Simulation summary

Q: What does optB88-vdW give for a freestanding sheet of hexagonal Ta3TeI7 (P6_3mc) (1 layer) (remark: doubtful)?
A: The CBM effective mass is 1.88 m_0.

Task: estimate the MACE-MPA-0 (machine-learned potential) result for an orthorhombic La3GeS2(010) slab (Immm) (8.9 Å film).
Answer: surface energy γ 0.62 J m⁻²

Q: What does r2SCAN+D3(BJ)-ATM give for trigonal In2Al6AsSb7 (P3m1)?
A: The theoretical largest gap near EF is 0.334 eV and the theoretical electronic gap between occupied and empty levels is 0.334 eV.

Task: estimate the SG4 result for monoclinic ordered Ta0.25Nb0.75Mo (P2/m).
Answer: formation energy from the elements -0.09 eV per atom

Task: estimate the HSE06 hybrid DFT result for Lu incorporated on the Y sublattice (Lu_Y) (15-fold site) in hexagonal Y5Sn3 (P6_3/mcm) (1 in 20) (remark: doubtful: it includes the strain energy of another functional's geometry).
Answer: energy of substitution 0.25 eV

Q: What does r2SCAN meta-GGA give for a rhombohedral chromium diboride(11-20) slab (R-3m) (7.2 Å film) (remark: doubtful: it includes the strain energy of another functional's geometry)?
A: The surface energy γ is 3.20 J m⁻².

Q: What does r2SCAN meta-GGA give for HfTa6Mo2 (C2/m)?
A: The D(E) averaged from about 0.2 eV below to about 0.2 eV above EF is 0.935 states/eV per atom.

Task: estimate the optB88-vdW result for a neutral Au vacancy defect (Vac_Au) in tetragonal Mg2AuIn (P4/mmm) (32-atom cell, from the pure elements) (remark: doubtful: it includes the strain energy of another functional's geometry).
Answer: formation energy 0.96 eV

Task: estimate the HSEsol result for a cubic Ba2TbSbO6(110) slab (Fm-3m) (6.0 Å film).
Answer: theoretical VBM–CBM gap 3.15 eV

Task: estimate the r2SCAN meta-GGA result for an orthorhombic YCuS2(001) slab (P2_12_12_1) (12.4 Å film).
Answer: surface energy γ 0.61 J m⁻²

Q: What does r2SCAN0 give for hexagonal ordered Sn0.5Ge0.5 (P-6m2) (remark: doubtful)?
A: The theoretical largest gap near EF is 0.631 eV and the theoretical electronic gap between occupied and empty levels is 0.631 eV.

Task: estimate the r2SCAN+D3(BJ) result for Se incorporated on the Cl sublattice (Se_Cl) in trigonal Y2H2ClI3 (P3m1) (1 in 4).
Answer: cell parameter a 3.945 Å, c lattice constant 14.73 Å, doped-site bond distance d_avg, averaged over the 6 nearest neighbours 2.884 Å and relative variation of the volume per atom -0.096 %

Q: What does PET-MAD-S 1.6 (machine-learned potential) give for the (0001) surface of HfPd3 (R-3m) (18.3 Å film)?
A: The surface energy γ is 1.80 J m⁻².

Task: estimate the GGA-PBEsol result for a neutral S vacancy in a sheet of HfSSe (36-atom cell).
Answer: electron work function 4.87 eV

Q: What does GGA-PBEsol give for a monoclinic Sr2AlGeAs(010) slab (P2_1/m) (12.8 Å film)?
A: The CBM depth below vacuum is 2.99 eV.

Q: What does GGA-PBEsol give for a neutral N vacancy defect (Vac_N) (site 4 of 4) in tetragonal TaNb4CN4 (I4mm) (50-atom cell, from the pure elements)?
A: The formation energy is 1.21 eV.

Task: estimate the r2SCAN+D3(BJ) result for As incorporated on the S sublattice (As_S) (next to 6 Mg) in tetragonal Mg6CdZnS8 (P4/mmm) (1 in 16).
Answer: energy of substitution 3.63 eV

Q: What does G0W0+BSE give for trigonal Sc2GaF9 (P-3m1)?
A: The lowest direct exciton binding energy is 2.688 eV, the energy of the first bright exciton is 9.152 eV and the refractive index at 589 nm including excitonic effects is 1.421.

Task: estimate the DFT-LDA result for a monoclinic Ga2Al3O8(100) slab (C2/m) (4.5 Å film).
Answer: D(E) averaged from about 0.2 eV below to about 0.2 eV above EF 0.748 states/eV per atom

Q: What does GGA-PBEsol give for a neutral Rh vacancy defect (Vac_Rh) in tetragonal Mg3TiRh4 (P4/mmm) (32-atom cell, from the pure elements)?
A: The formation energy is 1.78 eV.

Q: What does GGA-PBEsol give for a neutral Al vacancy defect (Vac_Al) (site 2 of 3) in rhombohedral GaAl3PSb3 (R3m) (32-atom cell, from the pure elements)?
A: The formation energy is 2.25 eV.

Q: What does GGA-PBEsol give for a rhombohedral Rh3In4(10-11) slab (R-3m) (11.5 Å film)?
A: The D(E) averaged from about 0.2 eV below to about 0.2 eV above EF is 0.627 states/eV per atom.

Q: What does HSE06 hybrid DFT give for a trigonal Ag5Cu(11-20) slab (P-3m1) (8.5 Å film) (remark: doubtful)?
A: The electron work function is 4.09 eV.

Q: What does r2SCAN meta-GGA give for the (100) surface of CoPt2Cu (I4/mmm) (7.6 Å film)?
A: The surface energy γ is 1.94 J m⁻².

Task: estimate the HSE06 hybrid DFT result for a neutral Ni-on-Sn antisite (Ni_Sn) in cubic HfRhNiSn (F-43m) (32-atom cell, from the pure elements) (remark: doubtful: it includes the strain energy of another functional's geometry).
Answer: formation energy 1.65 eV

Task: estimate the rVV10 result for a freestanding sheet of monoclinic Sb3AsSe6 (P2_1/m) (2 layers).
Answer: hole effective mass mh* harmonically averaged over directions 0.570 m_0

Task: estimate the r2SCAN meta-GGA result for H substituting for O (3-fold site) in Ca4Al6O13 (I-43m) (1 in 26).
Answer: cell parameter a 8.802 Å, doped-site bond distance d_avg, averaged over the 2 nearest neighbours 1.729 Å and relative variation of the volume per atom 0.229 %

Q: What does PBEsol+U give for Au incorporated on the Al sublattice (Au_Al) in hexagonal silver aluminate (P6_3/mmc) (1 in 8)?
A: The theoretical largest gap near EF is 0.436 eV and the theoretical electronic gap between occupied and empty levels is 0.000 eV.
As measured, undoped AgAlO2 (Pna21) has a band gap of 2.8 eV (powder).

Task: estimate the r2SCAN meta-GGA result for HfTi2Cu3Ga3 (Amm2).
Answer: formation energy from the elements -0.36 eV per atom

Q: What does HSE06 hybrid DFT give for a tetragonal Cs2N3Br(100) slab (P4/mbm) (9.4 Å film)?
A: The theoretical minimum vertical band gap is 4.794 eV.

Q: What does r2SCAN meta-GGA give for orthorhombic CsTlK2S2 (Pmn2_1)?
A: The theoretical density is 4.061 g/cc, the average nearest-neighbor distance ⟨dNN⟩ is 3.045 Å, the cell parameter a is 5.166 Å, the lattice parameter b is 7.609 Å, the c lattice constant is 9.979 Å and the average bond length from Cs to its 13 closest atoms is 3.759 Å.

Q: What does r2SCAN meta-GGA give for Al incorporated on the Rh sublattice (Al_Rh) in L12 NbRh3 (4.17% Al)?
A: The D(E) averaged from about 0.4 eV below to about 0.4 eV above EF is 0.567 states/eV per atom.